formula; symmetry; system; measured; functional; result
FeCoNi; C2/m; -; -; DFT (PBEsol); "unit-cell parameter a 12.83 Å; unit-cell parameter b 2.485 Å; c-axis lattice parameter 4.292 Å; volumetric mass density 8.923 g/cm3; nearest-neighbor distance averaged over all atoms 2.452 Å; cell angle beta (conventional cell) 109.3 degrees"
YScInN3; P3m1; Ti_Sc center, on 1 of 4 sublattice sites; -; r2SCAN meta-GGA; "unit-cell parameter a 3.314 Å; c-axis lattice parameter 8.022 Å; average of the 6 shortest interatomic distances from the doping site 2.223 Å; volumetric strain based on volume per atom -1.510 %"
Nb2W2CN3; Pm; Ti_W center (next to 2 C and 4 N), on 1 of 6 sublattice sites; -; DFT (PBEsol); "unit-cell parameter a 5.664 Å; unit-cell parameter b 2.907 Å; c-axis lattice parameter 5.777 Å; average of the 6 shortest interatomic distances from the doping site 2.199 Å; volumetric strain based on volume per atom -0.394 %"
wurtzite AlP; -; S_P center, S doping level: 25%; -; DFT (PBE); "unit-cell parameter a 3.965 Å; c-axis lattice parameter 6.122 Å; average of the 4 shortest interatomic distances from the doping site 2.382 Å; volumetric strain based on volume per atom -0.125 %"
VMo3Te8; Pm; P substituting for Te (site 4 of 8), 1 in 16; -; r2SCAN+D3(BJ); "unit-cell parameter a 6.366 Å; unit-cell parameter b 3.485 Å; c-axis lattice parameter 13.30 Å; average of the 3 shortest interatomic distances from the doping site 2.358 Å; volumetric strain based on volume per atom -1.591 %"
NiSi; Pmmn; -; a = 3.027 Å (powder XRD, on the paper's own axes); r2SCAN meta-GGA; "unit-cell parameter a 2.953 Å; unit-cell parameter b 3.282 Å; c-axis lattice parameter 4.671 Å"
NiAs; -; thin (11-20)-oriented layer, roughly 7 angstroms thick; -; DFT (PBEsol); "unit-cell parameter a 4.951 Å; unit-cell parameter b 6.236 Å; nearest-neighbor distance averaged over all atoms 2.329 Å; thickness between the outermost atoms 5.520 Å"
GeSi3; R-3; -; -; DFT (PBE); "unit-cell parameter a 9.574 Å; c-axis lattice parameter 5.833 Å"
HfTiBN; R3m; C_N center, C doping level: 25%; -; DFT (PBEsol); "unit-cell parameter a 3.163 Å; c-axis lattice parameter 15.87 Å; average of the 6 shortest interatomic distances from the doping site 2.222 Å; volumetric strain based on volume per atom 0.798 %"
hcp Rh; P63/mmc; -; -; DFT (PBE); "unit-cell parameter a 2.726 Å; c-axis lattice parameter 4.387 Å"
In2SbBi; -; atomically thin sheet; -; DFT (PBEsol); "unit-cell parameter a 4.770 Å; thickness between the outermost atoms 13.54 Å"
Li2Mg3As2S; P4/mmm; Ge_As center, on 1 of 8 sublattice sites; -; DFT (PBE); "unit-cell parameter a 3.860 Å; c-axis lattice parameter 9.809 Å; average of the 9 shortest interatomic distances from the doping site 2.799 Å; volumetric strain based on volume per atom 0.483 %"
CdI2-type CoO2; -; Cl_O center, on 1 of 18 sublattice sites; -; r2SCAN+D3(BJ); "unit-cell parameter a 2.803 Å; c-axis lattice parameter 4.653 Å; average of the 3 shortest interatomic distances from the doping site 2.237 Å; volumetric strain based on volume per atom 10.47 %"
Ga4Te3S; P3m1; -; -; PBE+D3(BJ); "unit-cell parameter a 3.975 Å; c-axis lattice parameter 16.26 Å"
Cs2MnF6; Fm-3m; -; a = 8.972 Å (powder, experimental value quoted from Hoppe and Hofmann), density 4.068 g/cm³ (K2PtCl6 type, X-ray density); DFT (PBEsol); "unit-cell parameter a 8.882 Å; volumetric mass density 4.121 g/cm3; nearest-neighbor distance averaged over all atoms 2.115 Å; mean nearest-neighbor distance dNN(F) 1.815 Å"
fcc In; -; Ag_In center, on 1 of 27 sublattice sites; -; DFT (PBEsol); "unit-cell parameter a 4.648 Å; average of the 12 shortest interatomic distances from the doping site 3.220 Å; volumetric strain based on volume per atom -1.346 %"